DFT results

According to r2SCAN, initial state alone, ZrTe3 [P21/m] (element: Te) has a mean Te 3d5/2 core-electron binding energy (CEBE) neglecting final-state effects of 571.74 eV and a site-to-site spread (max − min) of Te 3d5/2 binding energies in the initial-state approximation of 0.39 eV. According to r2SCAN meta-GGA, Tc$_3$FeGa$_4$ [P4/mmm] has an E$_{form}$ of -0.03 eV per atom. According to r2SCAN+rVV10, the (0 1 1) face of Gd$_7$Ir$_2$Te$_2$ [Imm2] has an E$_{surf}$ of 0.85 J/m². In experiments on Na4MgSi2Se6 (C2), the density is 3.506 g/cm³ (monoclinic, from X-ray cell). According to r2SCAN meta-GGA, Na$_4$MgSi$_2$Se$_6$ [C2] has a ρ of 3.50 g cm⁻³, an E$_{compound}$ − E$_{competing}$ phases of -15 meV per atom and a cohesion energy of 3.48 eV per atom. According to r2SCAN+rVV10, LaNi2In2 [C2/m] has a ρ of 7.98 g cm⁻³, an E$_{compound}$ − E$_{competing}$ phases of 2 meV per atom, a cohesion energy of 4.32 eV per atom and an electronic DOS g(E$_F$) of 0.56 per eV per atom. Experimentally, In2Se3 (P61) has a volume of 28.22 Å³/atom (diffraction). At the r2SCAN+rVV10 level, γ-In2Se3 [P61] shows a mean atomic volume of 28.9 Å³ per atom. According to r2SCAN meta-GGA, orthorhombic CaHfO$_3$ has an elongation of the equilibrium crystal habit of 1.04, a Wulff shape flatness of 1.01, a Wulff area fraction of the main facet family of 41 %, an average surface energy γ$_{avg}$ of the Wulff particle of 1.45 J/m², a formation energy E$_f$ of 5 nm NPs of -3.507 eV per atom and a sphericity of the Wulff shape of 0.94. At the r2SCAN meta-GGA level, Mg2Hg [Pnma] shows a ρ of 6.64 g cm⁻³, an E$_{compound}$ − E$_{competing}$ phases of -12 meV per atom, a cohesion energy of 1.52 eV per atom and an electronic DOS g(E$_F$) of 0.34 per eV per atom. At the r2SCAN meta-GGA level, the (100) surface of Nb3C [Pmmn] shows an E$_{surf}$ of 2.48 J/m². At the GW (G0W0 from r2SCAN) level, Ge2SiSe6 [C2/c] (start: r²SCAN) shows a calculated E$_{gap}$ of 2.36 eV. At the r2SCAN meta-GGA level, Ta$_{54}$N [P4/mmm] (no spin) shows a ρ of 16.56 g cm⁻³, a cohesion energy of 7.95 eV per atom and an electronic DOS g(E$_F$) of 1.139 per eV per atom. At the r2SCAN+rVV10 level, KCuZrTe3 [P21/m] shows an E$_{form}$ of -0.94 eV per atom.